{"compound": "CrSbF6", "space_group": "R-3, No. 148", "system": "with the lattice vectors of MoSbF6", "method": "HSE03", "calculated band gap [eV]": 3.88}
{"compound": "YMnRuGe2", "space_group": "I-4m2", "method": "PBEsol", "magnetic moment [μB per atom]": 0.54}
{"compound": "TiSeHBr", "space_group": "R3m, No. 160", "method": "r²SCAN+D3(BJ)", "B0 [GPa]": 46}
{"compound": "In4AlP4Sb", "space_group": "R3m, No. 160", "system": "uniaxial [0001] strain of +1%", "method": "PBEsol", "strain energy [meV atom⁻¹]": 0.814, "tension-positive uniaxial stress [GPa]": 1.025}
{"compound": "KSrCO3F", "space_group": "P-6m2, No. 187", "observed": "volume 16.07 Å³/atom (293 K, diffraction)", "method": "PBEsol", "cell volume per atom [A^3/atom]": 15.9}
{"compound": "LaHfSbO6", "space_group": "P312, No. 149", "system": "+1% biaxial strain parallel to (11-20)", "method": "LDA", "cell volume per atom [A^3/atom]": 14.1}
{"compound": "HfPdAuAl", "space_group": "F-43m, No. 216", "method": "r2SCAN", "elastic tensor component C44 [GPa]": 25.28, "VRH Poisson's ratio": 0.452, "polycrystalline longitudinal sound velocity [km/s]": 3.867, "speed of sound (shear waves, polycrystal) [km/s]": 1.140, "Debye temperature from elastic wave velocities [K]": 150.5}
{"compound": "Anh-B (Mg14Si5O24)", "method": "HSE06", "longest center-to-vertex distance in the Mg coordination polyhedron [Å]": 2.221}
{"compound": "Mo2W5", "space_group": "R-3m, No. 166", "method": "r2SCAN", "elastic tensor component C33 [GPa]": 479.6, "elastic tensor component C44 [GPa]": 160.4, "VRH Poisson's ratio": 0.291, "polycrystalline longitudinal sound velocity [km/s]": 5.495, "speed of sound (shear waves, polycrystal) [km/s]": 2.982, "Debye temperature from elastic wave velocities [K]": 394.3}
{"compound": "Fe2Co2Pd4As3P", "space_group": "Fmm2, No. 42", "method": "HSE06", "cell volume per atom [A^3/atom]": 13.2}
{"compound": "C7F5N", "space_group": "Pc", "method": "HSE06+D3", "density [g cm⁻³]": 1.859, "mean distance to the closest neighbouring atom [Å]": 1.303, "lattice parameter a [Å]": 3.792, "lattice constant b [Å]": 6.523, "c lattice constant [Å]": 13.98, "conventional unit-cell parameter β [degrees]": 94.50}
{"compound": "ScCrIr6", "space_group": "P4/mmm, No. 123", "method": "r2SCAN", "heat of formation [eV atom⁻¹]": -0.42}
{"compound": "Mg", "space_group": "I4/mmm", "observed": "Mg (HCP, P63/mmc): density 1.74 g/cm³ (298 K)", "method": "PBEsol", "density [g cm⁻³]": 1.796, "mean distance to the closest neighbouring atom [Å]": 3.085, "lattice parameter a [Å]": 3.663, "c lattice constant [Å]": 3.350, "average nearest-neighbor distance at the 8-coordinate Mg site [Å]": 3.085}
{"compound": "LiLa2AgO2Se2", "space_group": "P-4m2, No. 115", "system": "with the lattice vectors of LiLa2AgO2S2", "method": "HSE06", "calculated band gap [eV]": 3.24}
{"compound": "ordered WSe0.25Te1.75", "space_group": "P3m1, No. 156", "method": "HSE06", "calculated band gap [eV]": 0.89}
{"compound": "CoIn2", "space_group": "Fddd, No. 70", "system": "uniaxial [001] strain of +1.5%", "method": "MS0", "remark": "doubtful: the average over energy may be far from the value at the Fermi level itself, and can even change the other way", "mean density of states in a window of roughly ±0.4 eV centred on EF [states/eV per atom]": 0.781}
{"compound": "Pb3Cd2Se2Te3", "space_group": "R3m, No. 160", "method": "PBEsol", "cell volume per atom [A^3/atom]": 28.7}
{"compound": "In3Al3P2As4", "space_group": "P3m1", "system": "-0.75% biaxial strain in the (0001) plane", "method": "PBEsol", "electron effective mass m* [m_e]": 0.06}
{"compound": "PuGa", "space_group": "R-3m, No. 166", "method": "HSE06", "remark": "not the ground state; doubtful: it includes the strain energy of another functional's geometry", "relative total energy (I4/mmm phase taken as zero) [meV atom⁻¹]": 536.9}
{"compound": "IrCu2Al4", "space_group": "Cmmm", "system": "at 3 GPa", "method": "HSE06", "cell volume per atom [A^3/atom]": 14.2}
{"compound": "RuGe2", "space_group": "P4/mmm, No. 123", "method": "HSE06", "mean density of states in a window of roughly ±0.2 eV centred on EF [states/eV per atom]": 0.155, "Fermi velocity averaged over the Fermi surface [10⁵ m/s]": 3.874}
{"compound": "YNi2Ga", "space_group": "P63/mmc, No. 194", "system": "-1.5% biaxial strain parallel to (0001)", "method": "BEEF-vdW", "cell volume per atom [A^3/atom]": 16.4}
{"compound": "BSb", "space_group": "P42/mnm, No. 136", "system": "+2.4% [110]/[001] shear strain", "method": "HSE06", "calculated direct band gap [eV]": 1.315, "direction-averaged hole mass mh (harmonic mean) [m_e]": 0.276, "strain energy [meV atom⁻¹]": 2.679, "σ_shear [GPa]": 1.896}
{"compound": "NbFeAs", "space_group": "P-62m, No. 189", "method": "SevenNet-0 (machine-learned potential)", "remark": "not the ground state", "GH [GPa]": 31.49, "VRH-averaged elastic modulus E [GPa]": 89.90, "elastic tensor component C11 [GPa]": 226.0, "elastic tensor component C12 [GPa]": 185.5, "elastic tensor component C13 [GPa]": 194.6, "elastic tensor component C33 [GPa]": 276.2}